{"formula": "Ba3Al2GeSi", "sg": "C2/c", "xc": "PET-OMat-S (machine-learned potential)", "average volume per atom [A^3/atom]": 32.1}
{"formula": "CO2", "sg": "P42/mnm", "case": "at 1.5 GPa", "xc": "rVV10", "average volume per atom [A^3/atom]": 12.6, "measured": "CO2 (Pa-3) at ambient pressure: volume = 14.82 Å³/atom (150 K, diffraction)"}
{"formula": "NiFeTaTi", "sg": "F-43m", "xc": "DFT (PBEsol)", "average volume per atom [A^3/atom]": 13.4}
{"formula": "SrSbVO5", "sg": "P-1", "case": "-2% equibiaxial strain in (100)", "xc": "r2SCAN meta-GGA", "average volume per atom [A^3/atom]": 15.3}
{"formula": "Co2CaGe2", "sg": "I4/mmm", "xc": "r2SCAN+rVV10", "average volume per atom [A^3/atom]": 15.7}
{"formula": "Pt2NbSSe5", "sg": "P3m1", "xc": "rev-vdW-DF2", "average volume per atom [A^3/atom]": 21.2}
{"formula": "W3TaSSe7", "sg": "P3m1", "case": "uniaxial strain ε = -1.5% along [11-20]", "xc": "r2SCAN+D3(BJ)", "average volume per atom [A^3/atom]": 20.4}
{"formula": "Al3Cu8CoTi4", "sg": "P4/mmm", "case": "-0.8% equibiaxial strain in (001)", "xc": "r2SCAN meta-GGA", "remark": "doubtful", "average volume per atom [A^3/atom]": 13.3}
{"formula": "Sc5Sb4S", "sg": "I4/mmm", "xc": "HSEsol", "average volume per atom [A^3/atom]": 23.1}
{"formula": "CuIrRuNb", "sg": "Pmmm", "case": "-1.2% equibiaxial strain in (001)", "xc": "DFT (PBEsol)", "average volume per atom [A^3/atom]": 13.8}
{"formula": "NaAg2AlF6", "sg": "Fm-3m", "case": "at 1.5 GPa", "xc": "DFT (PBEsol)", "average volume per atom [A^3/atom]": 12.2}
{"formula": "L12 Pd3Cr", "sg": "Pm-3m", "case": "+0.8% equibiaxial strain in (001)", "xc": "r2SCAN+rVV10", "average volume per atom [A^3/atom]": 14.6}
{"formula": "Ga2Tl", "sg": "I4/mmm", "xc": "WC", "average volume per atom [A^3/atom]": 21.7}
{"formula": "In2Si2O7", "sg": "C2/m", "case": "+1.6% uniaxial strain along [001]", "xc": "r2SCAN meta-GGA", "average volume per atom [A^3/atom]": 12.1, "measured": "unstrained In2Si2O7 (C2/m): volume = 11.89 Å³/atom (300 K, diffraction)"}
{"formula": "V2CrBaO8", "sg": "P-3m1", "xc": "PET-OMat-S (machine-learned potential)", "average volume per atom [A^3/atom]": 15.9}
{"formula": "MgSn4Se5", "sg": "I4/m", "xc": "HSE06 hybrid DFT", "average volume per atom [A^3/atom]": 26.3}
{"formula": "Bi2S3O10", "sg": "C2/c", "xc": "r2SCAN meta-GGA", "average volume per atom [A^3/atom]": 13.9}
{"formula": "CrVW3N5", "sg": "R3m", "xc": "DFT (PBEsol)", "remark": "not the ground state", "average volume per atom [A^3/atom]": 9.4}
{"formula": "ZrW2S5Te", "sg": "P3m1", "xc": "optB88-vdW", "average volume per atom [A^3/atom]": 20.9}
{"formula": "Pt7Ti", "sg": "I4/mmm", "case": "+1% equibiaxial strain in (001)", "xc": "GFN1-xTB (tight binding)", "average volume per atom [A^3/atom]": 16.9}
{"formula": "Ni2Pd2TiZr2As4", "sg": "Pm", "case": "-1.5% equibiaxial strain in (001)", "xc": "DFT (PBEsol)", "average volume per atom [A^3/atom]": 15.9}
{"formula": "Ag5TiMg4", "sg": "P4/mmm", "xc": "TM", "average volume per atom [A^3/atom]": 17.5}
{"formula": "Li4Rb3KTe4", "sg": "Pmm2", "xc": "PET-OMat-S+D3(BJ) (machine-learned potential)", "average volume per atom [A^3/atom]": 30.2}
{"formula": "Ru2BiO6", "sg": "P-31m", "case": "+3% biaxial strain in the (0001) plane", "xc": "SevenNet-0 (machine-learned potential)", "average volume per atom [A^3/atom]": 13.0}
{"formula": "NiFe2Zr3", "sg": "I4/mmm", "xc": "DFT (PBEsol)", "average volume per atom [A^3/atom]": 15.5}
{"formula": "Sn3TiSSe7", "sg": "P3m1", "case": "+1.5% equibiaxial strain in (0001)", "xc": "PET-MAD-S 1.6+D3(BJ) (machine-learned potential)", "average volume per atom [A^3/atom]": 25.2}
{"formula": "LN-type zinc metastannate", "case": "+1.5% equibiaxial strain in (11-20)", "xc": "BEEF-vdW", "average volume per atom [A^3/atom]": 12.1}
{"formula": "Cu2Ni3Co5", "sg": "Amm2", "xc": "DFT (PBEsol)", "average volume per atom [A^3/atom]": 10.6}
{"formula": "ErAuZn4", "sg": "F-43m", "xc": "HSE06 hybrid DFT", "remark": "doubtful", "average volume per atom [A^3/atom]": 17.4}
{"formula": "MgCd2Zn2O5", "sg": "I-4m2", "case": "-0.8% biaxial strain in the (001) plane", "xc": "r2SCAN meta-GGA", "average volume per atom [A^3/atom]": 13.5}
{"formula": "SrBaCl4", "sg": "P4/mmm", "xc": "r2SCAN meta-GGA", "average volume per atom [A^3/atom]": 30.7}
{"formula": "Pt4HfScSi2", "sg": "Amm2", "xc": "DFT (PBEsol)", "average volume per atom [A^3/atom]": 15.6}